monoclinic ordered Zr0.5Ti0.5GeO4 (Cm), H_i[0] defect, 36 atoms/cell
functional: LDA
remark: doubtful: the moment doesn't fit the electron count, so bands are partly filled on this k-mesh
calculated width of the largest electronic gap close to E_F: 3.025 eV
calculated E_gap (HOMO-LUMO): 0.000 eV

Sn3PtS5Se3 (Pm)
functional: vdW-DF3-opt2
calculated width of the largest electronic gap close to E_F: 0.649 eV
calculated E_gap (HOMO-LUMO): 0.649 eV

orthorhombic Na2AuCoO4 (sodium gold cobalt oxide) (Amm2)
functional: HSE06
remark: not the ground state
calculated width of the largest electronic gap close to E_F: 3.004 eV
calculated E_gap (HOMO-LUMO): 3.004 eV
highest spin magnetic moment among all atomic sites: 1.795 μB

KBrF4 (I4/mcm), neutral F vacancy, 24-atom cell
functional: HSE06
remark: doubtful
calculated width of the largest electronic gap close to E_F: 2.738 eV

monoclinic Li2NbO3 (lithium niobium oxide) (C2/m), In_Nb defect, 1 out of 6
functional: PBEsol
calculated width of the largest electronic gap close to E_F: 2.105 eV
calculated E_gap (HOMO-LUMO): 0.543 eV

orthorhombic SeO2 (selenium dioxide) (P2_12_12_1)
functional: DD-r2SCANH
calculated width of the largest electronic gap close to E_F: 5.931 eV
calculated E_gap (HOMO-LUMO): 5.931 eV

zinc-blende GaP (F-43m)
functional: DD-r2SCANH
calculated width of the largest electronic gap close to E_F: 2.403 eV
calculated E_gap (HOMO-LUMO): 2.403 eV
lab value: band gap = 2.26 eV (cubic, 300 K)

monoclinic NbOBrI2 (C2), V_Br[0] defect, 30 atoms/cell
functional: HSE06+D3(BJ)
calculated width of the largest electronic gap close to E_F: 1.133 eV
calculated E_gap (HOMO-LUMO): 0.510 eV
total spin moment per cell: 1 μB

tetragonal MgS (magnesium sulfide) (P4_2/mnm), Te_S defect, 1 out of 16
functional: LDA
calculated width of the largest electronic gap close to E_F: 2.685 eV
calculated E_gap (HOMO-LUMO): 2.685 eV

tetragonal CdAs2 (cadmium diarsenide) (I4_122), Ca_Cd defect, 1 out of 16
functional: DD-RSH-CAM
calculated width of the largest electronic gap close to E_F: 1.017 eV
calculated E_gap (HOMO-LUMO): 1.017 eV
lab value: undoped CdAs2 (tetragonal, I4122): band gap = 1.0 eV

triclinic Pb6SSe4Te (P1)
functional: HSE06
calculated width of the largest electronic gap close to E_F: 0.895 eV
calculated E_gap (HOMO-LUMO): 0.895 eV

monoclinic Cd3S2Te (Cm), Se_S defect (site 4 of 4), 1 out of 12
functional: HISS+SOC
calculated width of the largest electronic gap close to E_F: 1.765 eV
calculated E_gap (HOMO-LUMO): 1.765 eV

monoclinic ordered Sn0.4Ge0.6S0.4Se0.6 (Cm)
functional: N12
calculated width of the largest electronic gap close to E_F: 0.261 eV
calculated E_gap (HOMO-LUMO): 0.261 eV

ScVP2O8 (C2/m), neutral O vacancy (site 3 of 3), 36-atom cell
functional: PBEsol0
calculated width of the largest electronic gap close to E_F: 3.784 eV
calculated E_gap (HOMO-LUMO): 3.784 eV
total spin moment per cell: 6 μB
highest spin magnetic moment among all atomic sites: 1.629 μB

monoclinic ordered Ga0.25Al0.75N (Cc), Zn_Ga defect, 1 out of 4
functional: DD-RSH-CAM
calculated width of the largest electronic gap close to E_F: 3.068 eV
calculated E_gap (HOMO-LUMO): 0.000 eV
total spin moment per cell: 1 μB
highest spin magnetic moment among all atomic sites: 0.352 μB
lab value: Ga0.25Al0.75N (alloy, wurtzite, P63mc): band gap = 5.25 eV (film, 300 K, deep-UV photoluminescence)

KCuO (I4/mmm), Tl substituting for K, 1 in 12
functional: PBEsol
calculated width of the largest electronic gap close to E_F: 1.305 eV
calculated E_gap (HOMO-LUMO): 1.305 eV

orthorhombic AlAsO4 (aluminum arsenate) (Cmmm)
functional: r2SCAN+rVV10
calculated width of the largest electronic gap close to E_F: 2.350 eV
calculated E_gap (HOMO-LUMO): 2.350 eV

triclinic Cu10In5B5AsS19 (P1)
functional: OFR2
calculated width of the largest electronic gap close to E_F: 0.957 eV
calculated E_gap (HOMO-LUMO): 0.000 eV

MgMoN2 (P63/mmc), Ca substituting for Mg, 1 in 8
functional: HSE06
calculated width of the largest electronic gap close to E_F: 1.148 eV
calculated E_gap (HOMO-LUMO): 1.148 eV

Al8As7Sb (Cm), neutral Al vacancy (site 5 of 8), 32-atom cell
functional: PBEsol+D3(BJ)
calculated width of the largest electronic gap close to E_F: 0.975 eV
calculated E_gap (HOMO-LUMO): 0.000 eV

hexagonal Sr7H12Br2 (P-6)
functional: PBEsol
calculated width of the largest electronic gap close to E_F: 3.582 eV
calculated E_gap (HOMO-LUMO): 3.582 eV

SrSeO3 (Pnma)
functional: sX-LDA
calculated width of the largest electronic gap close to E_F: 4.989 eV
calculated E_gap (HOMO-LUMO): 4.989 eV

K2SrSnBr6 (R3)
functional: DD-PBE0
calculated width of the largest electronic gap close to E_F: 5.300 eV
calculated E_gap (HOMO-LUMO): 5.300 eV

monoclinic ordered Y3Sc0.5In0.5N4 (P2/m), La_Y defect (site 1 of 4), 1 out of 12
functional: HSE06
calculated width of the largest electronic gap close to E_F: 1.448 eV
calculated E_gap (HOMO-LUMO): 1.448 eV